DFT results

Bi3AuCu2Ca6 (Immm) was studied in DFT (LDA) (remark: doubtful: it includes the strain energy of another functional's geometry), where its enthalpy of formation equals -0.60 eV per atom.
Within DFT (PBEsol), CuNaC2 (P4/mmm) (+2% biaxial strain in the (110) plane) is found to have a strain energy Es of 10.03 meV/atom and an average of the two in-plane principal stresses (tension taken as positive) of 4.506 GPa.
Zn2RhBa (R3m) (on the lattice of BaRhCu2) was studied in DFT (r2SCAN), where its basal-plane ρλ equals 16.95 10⁻¹⁶ Ω m² and its (ρλ)_c equals 38.13 10⁻¹⁶ Ω m².
Within DFT (PBEsol), CdSiN2 (I-42d) (at 6 GPa) is found to have a lowest zone-centre optic mode frequency (negative when imaginary) of 128.6 cm^-1, a mean κ_lat (T = 300 K) of 29.81 W/(m·K), a κph(300 K) perpendicular to the c axis of 31.15 W/(m·K), a κL along the c axis at room temperature of 27.14 W/(m·K) and an average lattice thermal conductivity of the isotopically pure crystal at room temperature of 31.96 W/(m·K).
Within HISS, Cu2BaP2 (P4/nmm) is found to have a mean atomic volume of 18.1 Å3/atom.
Rb2KPdCl5F (Cm) was studied in DFT (PBEsol), where its polycrystalline P-wave velocity equals 2.922 km s⁻¹, its transverse elastic wave velocity in the polycrystal equals 1.244 km s⁻¹ and its Debye temperature (elastic) equals 140.2 K.
V2ZnO6 (Amm2) was studied in DFT (r2SCAN) (remark: without LO-TO splitting), where its top zone-centre optical mode equals 1078 cm^-1. When V2ZnO6 (C2/m) is measured, the highest zone-centre phonon is 914 cm⁻¹ (powder, Raman).
Within DFT (r2SCAN), AgLi3Cl4 (R3m) is found to have a lowest zone-centre optic mode frequency (negative when imaginary) of 21.13 cm^-1, a one-third of the trace of the high-frequency dielectric tensor of 2.668, a static refractive index n(0) averaged over directions of 1.633 and an optical anisotropy Δn (ne − no) of 0.002.
Within DFT (PBEsol), Zr3MoAu2 (P4/mmm) is found to have an enthalpy of formation of -0.41 eV per atom.
Within DFT (r2SCAN), ZnCd2Be2Te5 (R3m) (remark: without LO-TO splitting) is found to have a top zone-centre optical mode of 475 cm^-1.
La2NiAg (P4/mmm) was studied in DFT (PBEsol), where its enthalpy of formation equals -0.21 eV per atom.
Within DFT (r2SCAN), ScCuMnGe2 (I-4m2) (remark: without LO-TO splitting) is found to have a top zone-centre optical mode of 281 cm^-1.